Computed values

HfZr2VN4 [Cm] was studied in PET-OMat-S (machine-learned potential), where its atomic volume equals 11.3 Å3/atom. Within LDA, CdZrSi₂O₇ [C2, No. 5] (-4.5% axial strain along [100] at fixed cross-section) is found to have a hole effective mass m_h* harmonically averaged over directions of 2.005 mₑ. Within PET-OMAD-S (machine-learned potential), CuAgZnBr4 [P1] (P1 order with 67% unlike pairs) is found to have a ΔH_f of -0.60 eV atom⁻¹. TiFe₂Al [P4/mmm, No. 123] (-2.25% equibiaxial strain in (100)) was studied in PBEsol, where its density of electronic states g(E) within roughly 0.2 eV on either side of the Fermi level equals 1.074 states/eV per atom, its Fermi-surface average of v_F equals 2.053 10⁵ m/s, its spin polarisation in the vicinity of the Fermi level equals -46.85 %, its highest spin magnetic moment among all atomic sites equals 0.349 μB, its strain energy per atom equals 14.19 meV per atom and its mean in-plane stress σ_∥ (positive = tensile) equals -8.727 GPa. ZnHfO₃ [Amm2, No. 38] was studied in r2SCAN, where its ΔH_f equals -2.52 eV atom⁻¹. Within r2SCAN, YPt₂Sn [P6₃/mmc, No. 194] is found to have an atomic volume of 20.2 Å3/atom. Within MS-PBEl, MnAg₇ [I4/mmm, No. 139] is found to have a density of electronic states g(E) within roughly 0.4 eV on either side of the Fermi level of 0.312 states/eV per atom and a highest spin magnetic moment among all atomic sites of 4.287 μB. Within r2SCAN, La₂AsN [Fd3̄m, No. 227] is found to have a ΔE relative to the P4/mmm configuration of -226.3 meV per atom. Ga₅Al₃Te₃Se₅ [P3m1, No. 156] (at 2 GPa) was studied in GW (G₀W₀@r²SCAN), where its calculated energy band gap equals 1.25 eV. scandium oxide [Pbca, No. 61] (+2.4% equibiaxial strain in (100)) was studied in HSE06, where its atomic volume equals 11.8 Å3/atom. As measured, unstrained Sc2O3 (Ia-3) has a volume of 11.96 Å³/atom (diffraction). gallium antimonate [C2/m, No. 12] was studied in r2SCAN (remark: doubtful), where its hole effective mass m_h* harmonically averaged over directions equals 6.184 mₑ. SbTeSe₄ [C2/c, No. 15] was studied in rev-vdW-DF2, where its ΔH_f equals -0.09 eV atom⁻¹. Within HISS, MnSnSe4 [P2/m] (spins up-down-up-down) is found to have a calculated energy band gap of 0.00 eV. VMnFeGa [P4̄3m, No. 215] was studied in PBEsol, where its density of electronic states g(E) within roughly 0.4 eV on either side of the Fermi level equals 0.716 states/eV per atom, its spin polarisation in the vicinity of the Fermi level equals -53.92 % and its highest spin magnetic moment among all atomic sites equals 0.971 μB. Within HSE06, In₃Al₃P₅Sb [P3m1, No. 156] (remark: doubtful) is found to have a calculated smallest direct gap of 0.286 eV. α-quartz silica was studied in r2SCAN, where its atomic volume equals 12.7 Å3/atom. As measured, it has a volume of 13.03 Å³/atom (diffraction). Within HSE06, CeAs₅ [P2₁/m, No. 11] (at 4.5 GPa) is found to have a density of electronic states g(E) within roughly 0.4 eV on either side of the Fermi level of 0.186 states/eV per atom and a highest spin magnetic moment among all atomic sites of 0.961 μB. Within MACE-MPA-0 (machine-learned potential), Bi₆O₈Te [R3̄, No. 148] is found to have a ΔH_f of -1.22 eV atom⁻¹. Li2ZnSiTe4 [I-4] was studied in r2SCAN, where its hole effective mass m_h* harmonically averaged over directions equals 0.403 mₑ, its arithmetic mean of the Voigt and Reuss shear moduli equals 14.07 GPa, its isotropic Young's modulus in the Voigt–Reuss–Hill (VRH) scheme equals 36.56 GPa, its elastic modulus C11 equals 44.12 GPa and its elastic modulus C12 equals 19.15 GPa. ordered SnSe₀.₂₅S₀.₇₅ [Cm, No. 8] (Cm chemical order, 40% hetero-pairs) was studied in HSE06 (remark: doubtful: it includes the strain energy of another functional's geometry), where its total energy minus that of the Cm configuration in which 50% of pairs are unlike equals -0.045 meV per atom. Within TM, InGaSTe [R3m] is found to have an effective mass of electrons of 0.14 mₑ. Within BEEF-vdW, MoMn3Te8 [R-3m] is found to have a density of electronic states g(E) within roughly 0.4 eV on either side of the Fermi level of 0.619 states/eV per atom, a spin polarisation in the vicinity of the Fermi level of 1.58 % and a highest spin magnetic moment among all atomic sites of 3.092 μB. TaPd₄Au₃ [I4/mmm, No. 139] was studied in MS1 (remark: doubtful: it includes the strain energy of another functional's geometry), where its ΔH_f equals -0.30 eV atom⁻¹. Within r2SCAN, Cd₂Ru₃O₈ [C2/m, No. 12] is found to have a magnetization M of 0.31 μB per atom.